DFT results

- Zr₄CrC₂N₃ [I4/mmm, No. 139], lattice fixed to that of Zr₄TiC₂N₃: r2SCAN meta-GGA electron spin polarization in an energy window around E_F 6.61 %
- Zr₃C [P6₃22, No. 182]: RPBE (remark: doubtful: it includes the strain energy of another functional's geometry) E_form -0.4 eV atom⁻¹
- LaPd₂ [P6/mmm, No. 191]: DFT (PBE) atomic volume 23 A^3/atom
- ordered In₀.₅Al₀.₅P₀.₇₅Sb₀.₂₅ [Cmm2, No. 35]: mBJ computed band gap E_g 1.1 eV
- ordered GeS₀.₅Se₀.₅ [Pmn2₁, No. 31]: DFT (PBEsol) (remark: doubtful) average electron effective mass 0.26 mₑ
- Hf₃VO₈ [Pmmm, No. 47]: rSCAN (remark: doubtful: it includes the strain energy of another functional's geometry) E_form -3.3 eV atom⁻¹
- ordered LuIn₀.₅Ga₀.₅O₃ [P-3m1, No. 164]: HSE06 hybrid DFT computed lowest direct bandgap 2.788 eV
- PbSb₂Te₄, atomically thin sheet: HSE06@PBE ionization energy 5.4 eV
- In₆AlAs₇ [I-4m2, No. 119], lattice fixed to that of In₆AlP₇: r2SCAN+D3(BJ) computed band gap E_g 1.1 eV
- Ga₂AlAs₂Sb [Imm2, No. 44]: DFT (PBEsol) atomic volume 25 A^3/atom
- ordered Si₀.₅Ge₀.₅ [Pm, No. 6], uniaxial strain ∥ [010]: +0.8%: DFT (PBE) unit cell dimension a 6.517 Å, lattice parameter b 3.983 Å, c 6.833 Å, mass per unit volume 3.772 g/cc, mean distance to the closest neighbouring atom 2.413 Å, minimum first-shell coordination distance d_min of Si 2.391 Å
- ordered Ta₀.₅Nb₀.₅W [P2/m, No. 10], -2% isotropic strain within the (001) plane: MACE-MPA-0 (machine-learned potential) atomic volume 17 A^3/atom
- Cs₂MnSnTe₄ [Fddd, No. 70], uniaxial strain ∥ [010]: +3.6%: DFT (PBE) average electron effective mass 0.35 mₑ
- ordered Ge₀.₅Si₂.₅N₄ [I-4, No. 82]: DFT (PBE) computed band gap E_g 3.6 eV
- ordered Mg₀.₅Hg₀.₅S [P-4m2, No. 115]: DFT (PBE) atomic volume 25 A^3/atom
- PbSi₂N₄ [Cc, No. 9]: HSE06@PBE computed band gap E_g 1.9 eV
- ordered W₀.₅Mo₀.₅O₂ [P-42₁m, No. 113]: DFT (PBE) mass per unit volume 8.408 g/cc, mean distance to the closest neighbouring atom 1.993 Å, unit cell dimension a 4.951 Å, c 5.541 Å, average distance from the Mo site to its 6 nearest neighbors 2.065 Å
- Li2BiNbO6 [P4/m], at 8 GPa: SevenNet-0 (machine-learned potential) atomic volume 12 A^3/atom
- rutile GeO2 [P42/mnm], +1.5% uniaxial strain along [110], other dimensions held: PET-OMat-S (machine-learned potential) (remark: without LO-TO splitting) highest-frequency Γ mode without LO–TO splitting 765 cm⁻¹; vs experiment: unstrained GeO2 (rutile-type, P42/mnm): highest zone-centre phonon = 873 cm⁻¹ (300 K, micro-Raman spectroscopy)
- TaC [F-43m, No. 216]: LDA+SOC (remark: without LO-TO splitting) highest-frequency Γ mode without LO–TO splitting 658 cm⁻¹
- ordered W₀.₅Mo₀.₅SSe [P-6m2, No. 187], at p = 6 GPa: optB88-vdW atomic volume 18 A^3/atom
- ordered TiSi₀.₇₅Ge₀.₂₅ [Cmmm, No. 65], +2.4% [010]/[001] shear strain: DFT-LDA density of electronic states g(E) within roughly 0.2 eV on either side of the Fermi level 0.559 states/eV per atom, energy difference ΔE with respect to the unstrained lattice -0.237 meV atom⁻¹, shear stress -0.166 GPa
- ordered Ge₀.₅Si₀.₅O₂ [P2₁/c, No. 14], uniaxial strain ∥ [010]: +1%: PW91 (remark: doubtful: the differences between the cells may be largely numerical noise or rounding) hole effective mass (harmonic mean over directions) 1.312 mₑ
- Cs₂HgBiCl₆ [P4/mmm, No. 123]: DFT (PBEsol) density of electronic states g(E) within roughly 0.2 eV on either side of the Fermi level 0.192 states/eV per atom